Calculated properties

Within QSGW, NaTiAlTaO6 in R3, no. 146 is found to have a calculated bandgap energy of 3.09 eV. Within vdW-DF3-opt2, the (010) IrRhAl4 surface in C2/m, no. 12 (5.4-Å-thick slab) is found to have a calculated bandgap energy of 0.00 eV. Within DFT-HSE06, Zr4VIrGa2 in I4/mmm, no. 139 is found to have a calculated bandgap energy of 0.00 eV. the (010) TiFeSi surface in Pnma, no. 62 (3.9-Å-thick slab) was studied in DFT-HSE06, where its calculated bandgap energy equals 0.00 eV. The (010) surface of RhPd5 in Cmmm (5.8 Å film) was studied in DFT-r2SCAN, where its calculated bandgap energy equals 0.00 eV. The (010) face of ScVO4 (scandium vanadate) in P2/c, no. 13 (10.4-Å-thick slab) was studied in HISS, where its calculated bandgap energy equals 4.53 eV. When bulk ScVO4 (I41/amd) is measured, the optical gap is 3.49 eV (77 K, lowest band of the luminescence excitation spectrum). InP in P63/mmc was studied in DFT-HSE06, where its calculated bandgap energy equals 0.00 eV. Experiment gives InP (phase not stated) a band gap of 1.35 eV (direct, approximate). the (101) Ir3Ga2Al surface in P4/mmm, no. 123 (8.6-Å-thick slab) was studied in HSEsol, where its calculated bandgap energy equals 0.00 eV. the (101) MoPt3Cu2 surface in P4/mmm, no. 123 (5.3-Å-thick slab) was studied in DFT-HSE06, where its calculated bandgap energy equals 0.00 eV. HfVSnS6 in Cm, no. 8 was studied in r2SCAN+rVV10, where its calculated bandgap energy equals 0.19 eV. the (100) HfZrSn2S8 surface in I-4m2, no. 119 (12.5-Å-thick slab) was studied in DFT-PBEsol, where its calculated bandgap energy equals 0.38 eV. Ti6SiC2 in P-6, no. 174 was studied in DFT-r2SCAN, where its calculated bandgap energy equals 0.00 eV. Within HISS, RuNi5 in Pmmn, no. 59 is found to have a calculated bandgap energy of 0.00 eV. The (001) surface of Sn2HgBi2 in P-1 (5.7 Å film) was studied in DFT-HSE06, where its calculated bandgap energy equals 0.00 eV. Within PBEsol+DMFT, CrAu4 in I4/m, no. 87 is found to have a calculated bandgap energy of 0.00 eV. Within DFT-HSE06, the (010) InGaS2 surface in C2/c, no. 15 (11.9-Å-thick slab) is found to have a calculated bandgap energy of 0.80 eV. Within DFT-HSE06, Zr6In2N in Fm-3m is found to have a calculated bandgap energy of 0.00 eV. The (0001) face of Au (gold) in R-3m, no. 166 (7.1-Å-thick slab) was studied in DFT-PBEsol, where its calculated bandgap energy equals 0.00 eV. In experiments on bulk Au (Fm-3m), the band gap is 0 eV (a metal, no gap). The (10-11) surface of Sn4Bi2P in R-3m (11.0 Å film) was studied in TM, where its calculated bandgap energy equals 0.00 eV. Within DFT-HSE06, Pb4Sn4S2TeSe5 in Pm, no. 6 is found to have a calculated bandgap energy of 0.42 eV. Sc3BiSe6 in P21/m, no. 11 was studied in DFT-PBEsol, where its calculated bandgap energy equals 1.04 eV. BaSr2Cd6N6 in P-31m, no. 162 was studied in DFT-HSE06, where its calculated bandgap energy equals 0.53 eV. Within DFT-PBEsol, Y3Au2Zn3 in Cmcm, no. 63 is found to have a calculated bandgap energy of 0.00 eV. LiAgPbMnCl6 in R3, no. 146 was studied in BEEF-vdW, where its calculated bandgap energy equals 2.44 eV.